ordered In0.5Ga0.5As0.25Sb0.75 (space group Cm) | PET-OMat-S+D3(BJ) (machine-learned potential) | mean atomic volume 30.2 Å³ per atom
AlB3N4 (space group P-4m2), -1.5% biaxial strain in the (110) plane | DFT (LDA) | mean atomic volume 6.6 Å³ per atom
ordered Zr0.5Ti0.5N (space group P4/mmm), +1% biaxial strain in the (110) plane | SevenNet-l3i5 (machine-learned potential) | mean atomic volume 11.3 Å³ per atom
KTaO3 (space group Pm-3m), -1.5% uniaxial strain along [111] | PET-OMat-S (machine-learned potential) | mean atomic volume 13.0 Å³ per atom [experiment: unstrained KTaO3 (Pm-3m): volume = 12.69 Å³/atom (298 K, diffraction)]
Sn2CGe (space group Pmm2), at 4.5 GPa | DFT-PBEsol | mean atomic volume 20.0 Å³ per atom
CeC3O6H3 (space group R3m) | DFT-PBEsol | mean atomic volume 10.2 Å³ per atom [experiment: volume = 10.49 Å³/atom (296 K, diffraction)]
Sr3Cr2O5Br2 (space group I4/mmm) | DFT-PBEsol | mean atomic volume 16.3 Å³ per atom
Gd-Nd-Ir compound GdNd8Ir6 (space group R-3) | PBE+U | mean atomic volume 25.8 Å³ per atom
sodium gold rhenium oxide NaAuRe2O8 (space group I-4), at 4.5 GPa | DFT-PBEsol | mean atomic volume 12.6 Å³ per atom
Ge3Si3N8 (space group P-6), +1% uniaxial strain along [0001] | PET-OMat-S (machine-learned potential) | mean atomic volume 11.7 Å³ per atom
ordered W0.375Mo0.625N (space group Cm), +1% biaxial strain in the (001) plane | PET-MAD-S 1.6 (machine-learned potential) | mean atomic volume 10.2 Å³ per atom
PbSiBi2 (space group R3m), at 2 GPa | rVV10 | mean atomic volume 29.3 Å³ per atom
Ag6CS (space group P-6m2) | SevenNet-l3i5 (machine-learned potential) | mean atomic volume 17.6 Å³ per atom
GeSiCSn (space group P3m1), -3% biaxial strain in the (0001) plane | optB88-vdW | mean atomic volume 18.3 Å³ per atom
Cd4Te3Se (space group P-43m) | PET-MAD-S 1.6 (machine-learned potential) | mean atomic volume 33.6 Å³ per atom
trigonal Te (space group P3121), -1.5% uniaxial strain along [11-20] | MACE-MPA-0+D3(BJ) (machine-learned potential) (remark: doubtful: it relaxed to a cell whose proportions differ from the given one's by over 8%) | mean atomic volume 30.8 Å³ per atom [experiment: unstrained Te (P3121): volume = 33.99 Å³/atom (diffraction)]
ZrPtSi2 (space group Pmn21), +1.5% biaxial strain in the (001) plane | MACE-MPA-0 (machine-learned potential) | mean atomic volume 15.9 Å³ per atom
Ag (space group Im-3m) | DFT-r2SCAN | mean atomic volume 17.4 Å³ per atom [experiment: Ag (Fm-3m): volume = 17.05 Å³/atom (293 K, diffraction)]
Cs2SnGeBr6 (space group P4/m), +0.8% biaxial strain in the (100) plane | DFT-PBEsol | mean atomic volume 35.6 Å³ per atom
magnesium copper selenide Mg4CuSe5 (space group I4/mmm) | DFT-PBEsol | mean atomic volume 19.4 Å³ per atom
CuAu-type In0.5Ga0.5P, +1% biaxial strain in the (001) plane | GFN1-xTB (tight binding) | mean atomic volume 24.3 Å³ per atom
GeSiO4 (space group F-43m) | DFT-PBEsol | mean atomic volume 18.9 Å³ per atom
TaZrCN (space group P3m1), +2.4% uniaxial strain along [1-100] | DFT-PBE | mean atomic volume 12.1 Å³ per atom
LiSiNO (space group Pca21), -3.6% uniaxial strain along [010] | PET-OMAD-S (machine-learned potential) | mean atomic volume 9.6 Å³ per atom